Simulation summary

Formula  Symmetry  experiment  Functional  Result
RuPtNi4Si6  I-42m, no. 121  -  DFT-LDA  E_f -0.36 eV/atom
BaSrTi2O6  Fm-3m, no. 225  BaSrTi2O6 (alloy, Pm-3m): smallest direct gap = 3.96 eV (film, optical transmittance)  LAK  computed lowest direct bandgap 2.279 eV